Computed values

crystal	symmetry	system	functional	remark	result	lab value
Hf2TiVO8	Imm2	-	DFT (PBEsol)	-	net magnetic moment μ 0.08 μ_B/atom	-
ScGeBiTe4	-	nanosheet	r2SCAN meta-GGA	-	electron effective mass 0.51 m_0	-
NiAg4Al5	P3m1	-	PET-OMat-S (machine-learned potential)	-	bulk modulus B 93 GPa	-
Co4Fe3Ni	P-4m2	-	r2SCAN meta-GGA	-	net magnetic moment μ 1.99 μ_B/atom	-
MnSnCl6	P312	in the MgSnCl6 lattice	DFT (PBEsol)	-	bulk modulus B 36 GPa	-
C14H24Ge2	C2/m	-	DFT-LDA	-	average volume per atom 9.0 Å3/atom	-
CdSn2Te3	I4/mmm	-	DFT (PBEsol)	-	ΔE_f -0.28 eV atom⁻¹	-
CrFe5Zn2	I4/mmm	-	r2SCAN meta-GGA	doubtful: it relaxed to a cell whose proportions differ from the given one's by over 8%	average volume per atom 12.4 Å3/atom	-
BaLuAgS3	Cmcm	under biaxial strain of +1% in the (001) plane	r2SCAN meta-GGA	-	average volume per atom 24.1 Å3/atom	-
Nb6AgPd3	Amm2	-	HSEsol+SOC	-	electronic DOS in a window of about ±0.2 eV centered on the Fermi energy 0.556 states/eV per atom	-
Cu2MnSnS4	Fmm2	-	DFT (PBEsol)	-	ΔE_f -0.42 eV atom⁻¹	-
Pu2Ni	P-62m	-	rVV10	not the ground state	net magnetic moment μ 3.69 μ_B/atom	-
FeZr2Ga2	P4/mbm	in the FeTi2Ga2 lattice	MS-PBEl	-	net magnetic moment μ 0.18 μ_B/atom	-
MgNi2	Fd-3m	-	PBEsol+DMFT	-	highest long-lived on-site d-electron moment in the paramagnetic (PM) phase 0.129 Bohr magnetons; maximum equal-time d-shell moment 0.964 Bohr magnetons; quasiparticle mass renormalization 1.625	-
calcium stannate (CaSnO3)	P4/mbm	in the CaZrO3 lattice	HSE06 hybrid DFT	-	calculated electronic band gap 3.28 eV	unstrained CaSnO3 (Pnma): band gap = 4.4 eV (powder, diffuse reflectance)
InGa3Al3As7	R3m	under biaxial strain of -2.25% in the (0001) plane	HSE06 hybrid DFT	-	calculated electronic band gap 1.27 eV	-
CrNi2	Fmmm	-	rSCAN	doubtful	average volume per atom 11.1 Å3/atom	-
NiAuCu3In	P3m1	-	HSE06 hybrid DFT	-	ΔE_f 0.00 eV atom⁻¹	-
Ni8CuAu3	P-6m2	-	r2SCAN meta-GGA	-	average volume per atom 12.8 Å3/atom	-
LiHf2Cl6	P-31m	-	r2SCAN meta-GGA	-	average volume per atom 21.6 Å3/atom	-
ZnGaF5	Immm	uniaxial [100] strain of -3%	r2SCAN meta-GGA	-	orientationally averaged effective hole mass (harmonic average) 1.812 m_0; σ (uniaxial, tension positive) -7.734 GPa	-
LiYbSn	P-6m2	-	r2SCAN meta-GGA	-	ΔE_f -0.69 eV atom⁻¹	-
ZrTi2MoZn2	Cmmm	uniaxial [001] strain of -3%	r2SCAN meta-GGA	-	largest Zr–ligand distance in the first coordination shell 3.198 Å; mean transverse normal strain 1.284 %	-
BaSnCuSe3	P21/m	+1% biaxial strain in the (010) plane	r2SCAN meta-GGA	-	largest Se–ligand distance in the first coordination shell 2.904 Å; ε_⊥ (normal to the (010) plane) -0.658 %	-
MgZrZn	P4/nmm	+1.5% shear, axes [100] and [001]	HSE06 hybrid DFT	-	electronic DOS in a window of about ±0.2 eV centered on the Fermi energy 0.488 states/eV per atom; E_strain 0.977 meV atom⁻¹; shear stress 1.049 GPa	-
Nb5In2Sn	I4/mmm	-	SevenNet-l3i5 (machine-learned potential)	-	average volume per atom 19.1 Å3/atom	-
VNi5	C2/m	in the TiNi5 lattice	DFT (PBEsol)	-	electronic DOS in a window of about ±0.2 eV centered on the Fermi energy 1.087 states/eV per atom	-
L12-ordered AgCu3	-	in the PdCu3 lattice	HSE12s	-	bulk modulus B 140 GPa	-
Zr2CoSb	P21/m	-	HSE06 hybrid DFT	-	calculated electronic band gap 0.00 eV	-
ZnAuSb	P63mc	under biaxial strain of +1.5% in the (0001) plane	DFT (PBEsol)	-	electronic DOS in a window of about ±0.2 eV centered on the Fermi energy 0.353 states/eV per atom; mean biaxial stress (tension positive) 0.723 GPa	-
cadmium aluminate (CdAl2O4)	Imma	-	DFT (PBEsol)	-	electron effective mass 0.29 m_0	-
Pt3Ag5	Cmmm	-	HSE06 hybrid DFT	-	average volume per atom 16.5 Å3/atom	-